Computed values

crystal & symmetry & theory & result & experimental value \\
\hline
rhombohedral CdZnAsI & R3m, no. 160 & DFT-HSE06 & calculated direct gap E$_g$,dir 0.524 eV & - \\
cotunnite-type CaH$_2$ & - & CHGNet 0.3.0 (machine-learned potential) & volume per atom 11.8 Å³ per atom & volume = 11.98 Å³/atom (diffraction) \\